HSE06 with spin–orbit coupling gives rock-salt AgF (space group Fm-3m) a relaxation-time-normalized electrical conductivity of the undoped crystal at 900 K of 0.0084 ×10¹⁸ per Ω m s. r2SCAN+U and HSE06 predicts that tetragonal CuMg$_{14}$NiO$_{16}$ (space group #123) has a wavenumber of the most intense infrared band of 403 1/cm, a highest infrared intensity among the vibrational modes of 9712 km/mol, a total infrared intensity of 19011 km/mol and a largest ω$_{LO}$ among the polar modes of 706 1/cm. Measurements on AgGaO2 (3-layer polytype, R-3m) find a highest zone-centre phonon of 674 cm⁻¹ (powder, Raman). r2SCAN predicts that rhombohedral AgGaO$_{2}$ (space group #160) (remark: has imaginary modes; without LO-TO splitting) has a highest phonon wavenumber at q = 0 (without LO–TO splitting) of 622 1/cm. r2SCAN+U predicts that monoclinic FeTi$_{2}$O$_{2}$(PO$_{4}$)$_{2}$ (space group #14) (for T = 600 K) has a cutoff frequency for 50% of the phonon heat transport of 78 1/cm and a cutoff frequency for 90% of the phonon heat transport of 674 1/cm. r2SCAN gives monoclinic Be$_{2}$Ge$_{2}$As$_{3}$P (space group #5) (for T = 300 K) a phonon thermal conductivity in the a direction inside one 100 nm grain of 12 W m-1 K-1, an intragrain lattice thermal conductivity along b for a grain size of 100 nm of 13 W m-1 K-1 and a c-axis lattice thermal conductivity of a single 100 nm grain of 13 W m-1 K-1. HSE06 predicts that free holes in trigonal Dy$_{2}$O$_{3}$ (space group #164) has a thermoelectric power at 300 K and a carrier density of 1e+18 cm⁻³ of 512 uV/K, a thermoelectric power at 300 K and a carrier density of 1e+19 cm⁻³ of 318 uV/K, a thermoelectric power at 300 K and a carrier density of 1e+20 cm⁻³ of 155 uV/K and a thermoelectric power at 300 K and a carrier density of 1e+21 cm⁻³ of 94 uV/K. r2SCAN predicts that tetragonal Zn$_{2}$GeSiN$_{4}$ (space group #82) (for T = 600 K) has a cubic anharmonicity of the forces at classical thermal amplitudes as a percentage of the harmonic term of 18, a four-phonon share of heat-carrying phonon scattering in per cent of 8 and a wave-like tunneling share of κ$_{L}$ in percent of 1. r2SCAN+U predicts that orthorhombic Ca(VO)$_{2}$(PO$_{4}$)$_{2}$ (space group #43) (for T = 300 K) has a median heat-carrier MFP of 24 nm, a median heat-carrier speed of 3.9 km/s and a median τ of heat-carrying phonons of 6.2 ps. r2SCAN with spin–orbit coupling predicts that holes in HgZn2Se3 (space group Cc) (remark: The undoped crystal's own electrons and holes change the coefficient by 10 μV/K or more up to 10¹⁸ per cm³ at 900 K, and the second set's often at heavier doping and lower temperature too. Those values hang on the gap, and on giving electrons and holes the same relaxation time. r2SCAN usually makes a gap too narrow. HSE06 gives these bands a gap of 1.32 eV) has a thermoelectric power at 900 K and a carrier density of 1e+18 cm⁻³ of 511 uV/K, a thermoelectric power at 900 K and a carrier density of 1e+19 cm⁻³ of 472 uV/K, a thermoelectric power at 900 K and a carrier density of 1e+20 cm⁻³ of 282 uV/K and a thermoelectric power at 900 K and a carrier density of 1e+21 cm⁻³ of 126 uV/K. r2SCAN with spin–orbit coupling gives free holes in monoclinic BiIn$_{3}$S$_{4}$ (space group #9) (remark: The undoped crystal's own electrons and holes change the coefficient by 10 μV/K or more up to 10¹⁸ per cm³ at 600 K and up to 10¹⁹ at 900 K, and the second set's often at heavier doping and lower temperature too. Those values, of which some even have their sign reversed, hang on the gap, and on giving electrons and holes the same relaxation time. r2SCAN usually makes a gap too narrow. HSE06 gives these bands a gap of 1.05 eV) a thermoelectric power at 300 K and a carrier density of 1e+18 cm⁻³ of 562 uV/K, a thermoelectric power at 300 K and a carrier density of 1e+19 cm⁻³ of 367 uV/K, a thermoelectric power at 300 K and a carrier density of 1e+20 cm⁻³ of 195 uV/K and a thermoelectric power at 300 K and a carrier density of 1e+21 cm⁻³ of 65 uV/K. r2SCAN+rVV10 predicts that tetragonal Ag$_{2}$InAlTe$_{4}$ (space group #82) (remark: without LO-TO splitting) has a highest phonon wavenumber at q = 0 (without LO–TO splitting) of 304 1/cm. r2SCAN+rVV10 predicts that BaGa2As2 (space group P21/c) has an enthalpy of formation of -0.81 eV per atom.